At the DFT-r2SCAN level, MgAs₂O₄ (#135) shows a cell volume per atom of 14 Å³/atom.
At the DFT-r2SCAN level, Sc₂₃MoTeSe₂₃S₂₄ (#1) shows a cell volume per atom of 22 Å³/atom.
At the DFT-r2SCAN level, rock-salt CaO (Fm-3m) shows a cell volume per atom of 14 Å³/atom. In experiments on it, the volume is 13.92 Å³/atom (298 K, diffraction).
According to r2SCAN+rVV10, MgInAsTe (#29) has a cell volume per atom of 31 Å³/atom.
At the DFT-r2SCAN level, Ni2SbTe (P-3m1) shows a cell volume per atom of 19 Å³/atom.
According to DFT-r2SCAN, Nd₂₈C₂O₄₁ (#2) has a cell volume per atom of 16 Å³/atom.
At the r2SCAN+rVV10 level, Na₂LaSb₄O₁₂Br (#148) shows a cell volume per atom of 16 Å³/atom.
At the r2SCAN+rVV10 level, titanium sulfide (Ti₉S₂₈) (#150) shows a cell volume per atom of 21 Å³/atom.
According to DFT-r2SCAN, Ca3CdSe3S (Pm-3m) has a cell volume per atom of 25 Å³/atom.
According to r2SCAN+rVV10, tantalum sulfide (Ta₅S₈) (#12) has a cell volume per atom of 18 Å³/atom.
At the r2SCAN+rVV10 level, CsAl₃Sb₂Te₂ (#119) shows a cell volume per atom of 33 Å³/atom.
According to DFT-HSE06, Mg₂ZnTe₃O₁₂ (#162) has a cell volume per atom of 11 Å³/atom.
At the DFT-r2SCAN level, rubidium lanthanum zirconium oxide (RbLaZr₇O₁₆) (#146) shows a cell volume per atom of 13 Å³/atom.
According to r2SCAN+rVV10, Cd₃₀SnSe₂₁S₁₁ (#8) has a cell volume per atom of 27 Å³/atom.
At the r2SCAN+D4 level, HfH2TeO6 (P1) shows a cell volume per atom of 12 Å³/atom.
According to DFT-r2SCAN, intermetallic YPd₃Be₂ (#191) has a cell volume per atom of 15 Å³/atom.
At the DFT-r2SCAN level, intermetallic TiRu₃Al₂ (#164) shows a cell volume per atom of 14 Å³/atom.
According to DFT-r2SCAN, intermetallic CoNiRhZn (#216) has a cell volume per atom of 12 Å³/atom.
At the r2SCAN+rVV10 level, magnesium beryllium fluoride (MgBeF₄) (#63) shows a cell volume per atom of 10 Å³/atom.
According to r2SCAN+rVV10, indium selenide (In₁₉Se₁₈) (#187) has a cell volume per atom of 32 Å³/atom.
At the DFT-r2SCAN level, intermetallic Ni₂PtGa₃ (#19) shows a cell volume per atom of 13 Å³/atom.
At the r2SCAN+rVV10 level, cesium copper zirconium telluride (CsCuZrTe₃) (#63) shows a cell volume per atom of 32 Å³/atom.
At the DFT-r2SCAN level, NaSn₂(PO₄)₃ (#148) shows a cell volume per atom of 13 Å³/atom.
According to DFT-r2SCAN, samarium cobalt phosphide (SmCo₂P₂) (#129) has a cell volume per atom of 14 Å³/atom.